Computed values

crystal & symmetry & case & method & result & experiment \\
\hline
fluorite CaF2 & - & -1.5% axial strain in the [110] direction & r²SCAN & computed smallest direct gap 8.298 eV & unstrained CaF2 (fluorite, Fm-3m): smallest direct gap = 11.7 eV (single crystal, Γ15-Γ1 interband transition, above exciton peak, reflection spectra) \\
cubic BAs & F-43m & +1.12% shear, axes [110] and [001] & HSE & computed smallest direct gap 3.983 eV & unstrained BAs (F-43m): smallest direct gap = 4.12 eV (298 K, ellipsometry) \\
InAl2N3 (indium aluminum nitride) & I-4m2 & - & HSE & computed smallest direct gap 2.944 eV & - \\
BeMg3Te3S & Cm & - & HSE & computed smallest direct gap 2.864 eV & - \\
SiO2 & R32 & at p = 5 GPa & HSE & computed smallest direct gap 7.522 eV & SiO2 (P42/mnm) at ambient pressure: optical gap = 8.75 eV (single crystal, 290 K, optical absorption threshold) \\
Ga5P4Sb & Imm2 & - & M06-SX & computed smallest direct gap 1.452 eV & - \\
BeB2C2 & Pnnm & - & SCAN0 & computed smallest direct gap 3.600 eV & - \\
Li3LaP2 & P-3m1 & - & TASK & computed smallest direct gap 1.705 eV & - \\
MgLi2SnTe4 & I-4 & at 2 GPa & AM05 & computed smallest direct gap 1.460 eV & - \\
Cs2ScGaTe4 (cesium scandium gallium telluride) & C2 & - & HSE & computed smallest direct gap 2.702 eV & - \\
CuNO3 & R-3c & - & MS0 & computed smallest direct gap 0.387 eV & - \\
Ga5Sc3N8 & P3m1 & on the lattice of Ga5Al3N8 & evGW0@PBEsol & computed smallest direct gap 4.329 eV & - \\
BaSiP2O8 & C2/m & -1% axial strain in the [010] direction & HSE & computed smallest direct gap 7.397 eV & - \\
KAg3SnSe4 & P-43m & - & GW (G₀W₀@HSE06) & computed smallest direct gap 2.493 eV & - \\
zircon-type LuPO4 & I41/amd & at 16 GPa & HSE & computed smallest direct gap 8.725 eV & LuPO4 (I41/amd) at ambient pressure: optical gap = 8.6 eV (host exciton creation energy) \\
Pb3MgSe4 (lead magnesium selenide) & P4/mmm & - & HSE & computed smallest direct gap 0.700 eV; hole mass (harmonic mean over directions) 0.121 m_e & - \\
NaSbTe2 & R3m & - & HSE & computed smallest direct gap 1.458 eV; hole mass (harmonic mean over directions) 0.491 m_e & NaSbTe2 (alloy, Fm-3m): band gap = 0.47 eV \\
ScAgW2O8 (scandium silver tungsten oxide) & I-4m2 & at p = 7.5 GPa & HSE & computed smallest direct gap 2.718 eV & - \\
ZnO2 (zinc oxide) & Pa-3 & biaxially strained by +1% in the (110) plane & HSE & computed smallest direct gap 4.537 eV & - \\
Ba2TlTaO6 (barium thallium tantalum oxide) & Fm-3m & uniaxially strained by +1.6% along [001], zero transverse strain & HSE & computed smallest direct gap 4.099 eV; energy relative to the unstrained cell 2.609 meV/atom; uniaxial stress, positive in tension 3.405 GPa & - \\
Pb4CdSTe4 & R-3m & - & CAM-B3LYP & computed smallest direct gap 3.308 eV & - \\
HfSn2S3Se3 & P3m1 & - & B1WC & computed smallest direct gap 2.114 eV & - \\
CsLi2BiBr6 (cesium lithium bismuth bromide) & R-3 & biaxially strained by +1% in the (10-10) plane & r2SCAN+D4 & computed smallest direct gap 3.874 eV & - \\
CsSrInBr6 (cesium strontium indium bromide) & P312 & in the CsSrInCl6 lattice & GGA-PBEsol & computed smallest direct gap 2.936 eV & - \\
ordered AuBr0.5I0.5 & P-42_1m & -0.5% axial strain in the [110] direction & evGW0@r2SCAN & computed smallest direct gap 2.690 eV & - \\
KNaLiP (potassium sodium lithium phosphide) & R3m & - & HSE & computed smallest direct gap 0.771 eV & - \\
ordered K0.5Na0.5ZnAs & P-3m1 & in the KNaZn2P2 lattice & HSE & computed smallest direct gap 1.511 eV & - \\
ordered Zn0.5Cd0.5Cl2 & P222_1 & - & HSE & computed smallest direct gap 4.969 eV & - \\
PbZn5S4Te2 & Cm & - & DD-r2SCANH+SOC & computed smallest direct gap 2.314 eV & - \\
Ag2Te3Mo3O16 & C2 & - & GW (G₀W₀@r2SCAN) & computed smallest direct gap 3.609 eV & band gap = 2.85 eV \\
Pb2CdSn3Se6 (lead cadmium tin selenide) & C2/m & - & HSE & computed smallest direct gap 0.784 eV & - \\
LiLuNiSn & F-43m & +2% biaxial strain in the (001) plane & HSE & computed smallest direct gap 1.002 eV; energy relative to the unstrained cell 7.058 meV/atom; mean in-plane stress, positive in tension 3.280 GPa & - \\